Simulation summary

According to r²SCAN+U, rubidium mercury nickel fluoride (Rb2HgNiF6) (Fm-3m) has an E_form of -2.4 eV per atom.
At the rev-vdW-DF2 level, pyrite-type MgTe2 shows a magnetization M of 0.0 μB/atom.
At the PBE level, KTiSe2 (R-3m) shows a mean atomic volume of 24 Å³/atom.
According to HSE06, LiBaSF (R-3m) has a computed minimum direct band gap of 4.74 eV, a mass per unit volume of 3.75 g/cc and an E_compound − E_competing phases of 88 meV atom⁻¹.
According to r2SCAN, RhPtAg2Cd4 intermetallic (P4/mmm) has a magnetization M of 0.0 μB/atom.
At the PBE level, KNdTe4 (P4/nbm) shows a mass per unit volume of 5.30 g/cc and an E_compound − E_competing phases of 9 meV atom⁻¹.
At the PET-MAD corrected by r²SCAN level, CuBe intermetallic (Pm-3m) shows a melting enthalpy normalized to the cold crystal's volume of 2.94 kJ/cm³.
According to r2SCAN, Ba2Fe5O8(BO3) (P3) has a magnetization M of 0.3 μB/atom.
At the r²SCAN+rVV10 level, cesium thorium chloride (Cs2ThCl6) (Fm-3m) shows a mass per unit volume of 3.94 g/cc, an E_compound − E_competing phases of 17 meV atom⁻¹ and a cohesive energy of 4.29 eV per atom.
At the r2SCAN level, scandium magnesium hydride (ScMgH4) (P4/mmm) shows a magnetization M of 0.0 μB/atom.
In the lab, K3Na2LiTeO6 (Cc) shows a volume of 14.36 Å³/atom (diffraction). According to r²SCANh, K3Na2LiTeO6 (Cc) has a mean atomic volume of 14 Å³/atom.
According to HSE06, cesium palladium gold chloride (CsPdAuCl6) (F-43m) has a computed band gap E_g of 0.0 eV.
At the r2SCAN level, HgB2O4 (C2/c) shows a K_0 of 50 GPa.
At the r²SCAN+rVV10 level, Ba3MnFeO5(OH)2 (P1) shows a mean atomic volume of 13 Å³/atom.
According to r2SCAN, Ti5SnC3S (R3m) has a mass per unit volume of 5.46 g/cc, an E_compound − E_competing phases of 9 meV atom⁻¹, a cohesive energy of 6.35 eV per atom and a N(E_F) of 0.33 per eV per atom.
According to HSE06+D3, SrCaAg2Bi2 intermetallic (P3m1) has a magnetization M of 0.0 μB/atom.
At the r2SCAN level, Sr3Fe2O5I2 (I4/mmm) shows a magnetization M of 0.0 μB/atom.
According to HSE06, AgAu2I3 (C2/m) has a computed band gap E_g of 2.5 eV.
At the a test of r²SCAN's magnetic order (no splitting calculated) level, Mn3VPN5 (P21) shows a HSE06 mean altermagnetic band splitting of 0.000 eV.
At the r2SCAN level, lithium nickel nitride (Li6NiN3) (Cm) shows a computed minimum direct band gap of 0.54 eV.
According to r2SCAN, NaLa2Ir intermetallic (Fm-3m) has a magnetization M of 0.0 μB/atom.
According to r2SCAN, RbTaO3 (R3m) has a magnetization M of 0.0 μB/atom.
According to r2SCAN, potassium iron oxide (KFe2O4) (R-3) has a mass per unit volume of 3.44 g/cc, a cohesive energy of 4.67 eV per atom and a N(E_F) of 0.214 per eV per atom.
According to r²SCAN+rVV10, zirconium tungsten telluride (ZrWTe) (P4/nmm) has an E_form of -0.4 eV per atom.
According to r2SCAN, CaPtPb (Pnma) has a mean atomic volume of 24 Å³/atom.
According to r2SCAN, high-pressure UO3 has a K_0 of 88 GPa.
At the r²SCAN+U level, SrNi2O5 (P-1) shows an E_form of -1.4 eV per atom.
At the r²SCAN+rVV10 level, KLu(CO3)2 (C2/c) shows a mean atomic volume of 12 Å³/atom.
According to r2SCAN, beryllium zirconium nitride (Be3ZrN3) (P-6m2) has a largest atom-resolved magnetic moment of 0.32 μ_B and a magnetisation μ_0M of 0.00 T.
In experiments on LaAl (Cmcm), the density is 5.145 g/cm³ (X-ray density). According to r2SCAN, LaAl intermetallic (Cmcm) has a mass per unit volume of 5.18 g/cc, an E_compound − E_competing phases of -20 meV atom⁻¹, a cohesive energy of 4.23 eV per atom and a N(E_F) of 0.35 per eV per atom.
According to r2SCAN, KNbS2 (P63/mmc) has an E_form of -1.4 eV per atom.
According to r²SCAN+U, indium chromium fluoride (In2CrF4) (C2/m) has a largest atom-resolved magnetic moment of 3.00 μ_B.